Formula & Symmetry & Case & Theory & Remark & Result & experimental value \\
\hline
CaMg2Sb2 & - & (0001) film, thickness of about 8 Å, with substitution of the outermost Mg by Pb & GGA-PBEsol & - & mean distance to the closest neighbouring atom 3.094 Å; out-of-plane distance between the outermost atoms 6.531 Å; first-neighbor distance from a substitutional site to the film's host atoms 3.063 Å & - \\
Ruddlesden–Popper Li2SrNb2O7 & No. 63 & - & GGA-PBEsol & - & lattice constant a 17.96 Å; b 5.585 Å; lattice parameter c 5.570 Å & a = 18.007, b = 5.598, c = 5.592 Å (diffraction, on the paper's own axes) \\
GaAl3N4 & P3m1 & (11-20) surface, 6.3 Å film & HSE06@PBE & - & E_vac − E_VBM 6.72 eV & - \\
FeCoNi & No. 44 & - & LDA & - & net magnetization 1.46 μB/atom & Fe0.333Co0.333Ni0.333 (alloy, Fm-3m): saturation moment per atom = 1.702 μB (5 K, SQUID magnetometry) \\
Sn2S3Se & R-3m & Bi substituting for Se, 1 in 4 & HSE06 & - & theoretical E_LUMO − E_HOMO 0.000 eV; maximum local spin moment 0.293 μB & - \\
CdZnTe2 & No. 156 & Mn substituting for Zn (MnZn), substituted fraction x = 1/9 & GGA-PBEsol & doubtful: it includes the strain energy of another functional's geometry & substitution energy E_sub 0.55 eV & - \\
cubic PdSe2 & - & - & PET-OMat-S (machine-learned potential) & - & ΔEf -0.27 eV per atom & - \\
FeCl3 & - & sheet & GGA-PBEsol & not the ground state; doubtful: it includes the strain energy of another functional's geometry & ΔEf -0.75 eV per atom & - \\